Calculated properties

[PBE] La2ScAlO6 (R-3), -0.8% biaxial strain in the (0001) plane: average volume per atom = 12.2 Å³ per atom
[PET-OMat-S (machine-learned potential)] lead zirconate (PbZrO3) (Amm2, no. 38), ε_biax = +0.8% in the (010) plane: average volume per atom = 15.1 Å³ per atom; vs lab value: unstrained PbZrO3 (Amm2): volume 14.36 Å³/atom (diffraction)